DFT results

anti-K2NiF4-type Ba₄Sb₂O; DFT-PBE; formation enthalpy: -1.50 eV atom⁻¹
TiZn [R-3m]; AM05; V/N: 15.1 Å^3/atom
AlCu₇Ag₈ [P3m1], uniaxially strained by +1.5% along [11-20], zero transverse strain; PET-OMat-S (machine-learned potential); elastic strain energy: 1.474 meV atom⁻¹; uniaxial stress (+ tensile, − compressive): 2.008 GPa
ordered Mg₀.₄Zn₀.₆O [R3m]; DFT-PBEsol; reciprocal of the direction-averaged inverse hole effective mass: 0.795 m_0
PdSi [P2₁3]; DFT (LDA); V/N: 13.8 Å^3/atom; vs experimental value: PdSi (Pnma): volume = 14.65 Å³/atom (diffraction)
Li2SrNb2O7 [I4/mmm], +2% biaxial strain in the (001) plane; PBE+D2; calculated min. direct gap: 1.972 eV
CuNiCo [Cm], -3% strain applied along the [010] axis; EAM (force field); V/N: 11.2 Å^3/atom
CuCoPtMo₉ [P4mm]; DFT (LDA); net spin moment: 0.02 μB per atom
AlGa₂As₂Sb [Imm2], +2.25% strain applied along the [100] axis; DFT-r2SCAN; largest Sb–ligand distance in the first coordination shell: 2.626 Å; ⟨ε_⊥⟩: -0.520 %
Pb2HfTiO6 [Pmm2]; DFT-PBE; V/N: 14.0 Å^3/atom
In3GaP4 [P-43m]; SevenNet-0 (machine-learned potential); isotropic shear modulus μ (Hill approximation): 27.52 GPa; E_VRH: 71.46 GPa; elastic stiffness coefficient c11: 91.01 GPa; elastic stiffness coefficient c12: 43.02 GPa; elastic stiffness coefficient c44: 30.16 GPa; isotropic Poisson ratio (VRH): 0.298
MnTe [P6₃/mmc]; MS2 (remark: not the ground state); DOS within ~0.2 eV of E_F: 0.542 states/eV per atom; spin polarisation near the Fermi level: -5.29 %; max. atomic spin moment m_s: 3.846 μB; vs experimental value: ordered moment = 4.62 μB (for Mn, at 2 K, by neutron diffraction, on a single crystal)
rock-salt ZnS [Fm-3m]; DFT-PBEsol; DOS within ~0.2 eV of E_F: 0.245 states/eV per atom; average Fermi velocity: 3.658 10⁵ m/s; energy per atom referenced to the P63mc structure: 270.6 meV atom⁻¹
VTi₂C₃ [Immm], (100) in-plane biaxial strain of +1%; DFT-PBEsol; DOS within ~0.2 eV of E_F: 0.335 states/eV per atom; elastic strain energy: 3.547 meV atom⁻¹; mean in-plane normal stress in the tension-positive convention: 6.068 GPa
NaK₅S₃ [P-62m]; DFT-PBE; formation enthalpy: -0.89 eV atom⁻¹
rhombohedral Sb [R-3m], -1.5% uniaxial strain along [1-100]; DFT-PBE (remark: without LO-TO splitting); highest optical phonon frequency at Γ: 147 cm⁻¹; vs experimental value: unstrained Sb (R-3m): highest zone-centre phonon = 150.8 cm⁻¹ (single crystal, 290 K, femtosecond pump-probe reflectivity)